Calculated properties

According to PET-OMAD, harmonic, on a structure that the potential relaxed and DFT didn't, wurtzite indium nitride (remark: without LO-TO splitting) has a highest-frequency Γ mode without LO–TO splitting of 553 1/cm. When InN (F-43m) is measured, the highest zone-centre phonon is 457 cm⁻¹ (film, Raman scattering).

At the DFT-r2SCAN level, Cr3Si-type V₃Ge shows an incompressibility of 197 GPa. As measured, V3Ge (Pm-3n) has a bulk modulus of 168 GPa.

At the rVV10 level, cubic cobalt diselenide shows a longitudinal elastic wave velocity of 4.91 km/s, a v_T of 2.82 km/s and a θ_Debye of 359 K. Experimentally, CoSe2 (Pa-3) has a Debye temperature of 345 K (calorimetric, low-temperature specific heat).

At the r²SCANh level, Pd3Pb (space group Pm-3m) shows a unit cell dimension a of 4.061 Å. Measurements on it find a = 4.036 Å (single crystal, powder X-ray diffraction).